Simulation summary

KCaNb2O6 (Cmmm) by HSEsol → calculated band gap 0.0 eV
SnGeSe2 (P4/mmm, no. 123) by DFT-r2SCAN → volume 25 Å³/atom
IrPt5Ge3 (Amm2, no. 38) by DFT-r2SCAN → density of states within about 0.2 eV of the Fermi level 0.426 states/eV per atom
Ni3CoRu6 (P4mm, no. 99), (001)-plane biaxial strain: -3.6% by SOGGA → density of states within about 0.2 eV of the Fermi level 1.301 states/eV per atom, spin polarisation near the Fermi level -3.07 %
C6H4BrNO2 (P1), at 2 GPa by HSE06+BSE → binding energy of the lowest direct exciton 2.104 eV, energy of the lowest bright exciton 3.033 eV
MoWNb2 (Fm-3m, no. 225) by BLYP → density of states within about 0.2 eV of the Fermi level 0.627 states/eV per atom, mean Fermi velocity 7.794 10⁵ m/s
MoNb7 (P4/mmm, no. 123), (110)-plane biaxial strain: +1.5% by r2SCAN+D3(BJ) → density of states within about 0.2 eV of the Fermi level 1.236 states/eV per atom, mean in-plane stress, positive in tension 1.940 GPa
AlCu2Ti (Fm-3m, no. 225) by EAM (force field) → elastic constant C11 58.75 GPa, elastic constant C12 70.89 GPa, elastic constant C44 57.62 GPa
Rh7Zn (Fm-3m) by DFT-r2SCAN → density 11.93 g/cm³, mean distance to the nearest neighbour 2.684 Å, lattice constant a 7.591 Å, mean distance from the Zn site to its 12 nearest neighbours 2.684 Å
Al2Ta5Ti (P-4m2, no. 115) by DFT-HSE06 → volume 17 Å³/atom
Al5As4Sb (I-4, no. 82), +2.25% strain along [001], no Poisson relaxation by PET-MAD-S 1.6 (machine-learned potential) → energy relative to the unstrained cell 3.745 meV/atom, uniaxial stress, positive in tension 2.167 GPa
Cs3GeSb3 (Cm, no. 8) by DFT-PBEsol → volume 41 Å³/atom
chalcopyrite ZnGeAs2, at 1 GPa by DFT-HSE06 → change in volume -1.387 %
AgMg3Ca4Sr4 (P1, no. 1) by DFT-PBEsol → calculated band gap 0.0 eV
Fe3Ni4Si (I4/mmm) by DFT-PBEsol → elastic constant C13 168.4 GPa, elastic constant C33 319.7 GPa, elastic constant C44 123.1 GPa, largest spin moment on one atom 2.508 μB, Poisson's ratio (Hill average) 0.312, longitudinal speed of sound in a polycrystal 6.274 km/s
HfYGe (P4/nmm, no. 129), fixed YTiGe cell by DFT-PBEsol → bulk modulus 126 GPa
SnAu (P2_1/m, no. 11) by WC (remark: doubtful: it includes the strain energy of another functional's geometry) → formation energy -0.2 eV/atom; vs expt.: SnAu (P63/mmc): formation enthalpy = -30.8 kJ/mol (solution calorimetry)
HgGe3C2 (P3m1) by SCAN → density of states within about 0.2 eV of the Fermi level 0.275 states/eV per atom
AuNaI6 (P-1, no. 2) by r2SCAN+SOC → formation energy -0.6 eV/atom
Mn8VW3 (P3m1, no. 156), (0001)-plane biaxial strain: +1.2% by DFT-r2SCAN → strain normal to the (0001) plane -1.029 %
LuYN2 (P-3m1, no. 164), at 12 GPa by MS1 (remark: doubtful: the cell isn't fully relaxed) → median energy of the optical transitions 3.117 eV
SrCa4Ag5 (P4/mmm), -0.5% biaxial strain in the (001) plane by HISS → density of states within about 0.2 eV of the Fermi level 0.591 states/eV per atom
SiSn (I-4, no. 82), (001)-plane biaxial strain: +0.8% by DFT-r2SCAN → volume 27 Å³/atom
Pt9Ca2Sr (R-3m, no. 166) by DFT-PBEsol → density of states within about 0.4 eV of the Fermi level 0.578 states/eV per atom